{"formula": "Y2ZnP2Br2", "sg": "R3m", "xc": "PET-OMat-S (machine-learned potential)", "K0 [GPa]": 34}
{"formula": "ordered Hg0.375Zn0.625Te", "sg": "P3m1", "xc": "DFT-LDA", "remark": "doubtful: it includes the strain energy of another functional's geometry", "formation energy [eV per atom]": -0.2}
{"formula": "B1 MgO", "xc": "rSCAN", "formation energy [eV per atom]": -3.0, "measured": "formation enthalpy = -601.7 kJ/mol (298 K, coarse-crystalline)"}
{"formula": "rock-salt TlI", "xc": "DFT-LDA", "energy relative to the CsCl-type phase [meV per atom]": -5.20}
{"formula": "ordered PbS0.5Se0.5", "sg": "P4/mmm", "xc": "HSE06@PBE", "calculated smallest direct gap [eV]": 0.468, "measured": "PbS0.5Se0.5 (alloy, Fm-3m): band gap = 0.33 eV (300 K)"}
{"formula": "VPtSi", "sg": "F-43m", "case": "in the TaPtSi lattice", "xc": "r2SCAN meta-GGA", "net magnetization [μ_B/atom]": 0.3}
{"formula": "CoB", "sg": "Cmcm", "xc": "r2SCAN meta-GGA", "remark": "without LO-TO splitting", "highest phonon wavenumber at q = 0 (without LO–TO splitting) [1/cm]": 711}
{"formula": "Mo2SSe3", "case": "sheet, -0.75% biaxial strain in its plane", "xc": "rSCAN", "remark": "doubtful", "conduction band minimum below the vacuum level [eV]": 4.2}
{"formula": "NiO", "case": "sheet", "xc": "HSE03", "remark": "doubtful: the run may have ended in a false, metastable or unconverged electronic or spin state", "calculated Eg [eV]": 0.0}
{"formula": "PbZnTe2", "sg": "R-3m", "case": "4 GPa", "xc": "DFT-LDA", "calculated Eg [eV]": 0.0}
{"formula": "Sc2TiAlO6", "sg": "Fm-3m", "xc": "SevenNet-0 (machine-learned potential)", "average volume per atom [Å³/atom]": 11}
{"formula": "ordered Zr0.5Ti0.5O2", "sg": "I-4m2", "case": "uniaxial strain ε = +1.2% along [110]", "xc": "GGA-PBEsol", "ΔE vs. the undeformed cell [meV per atom]": 0.747, "uniaxial tensile stress (negative in compression) [GPa]": 1.632}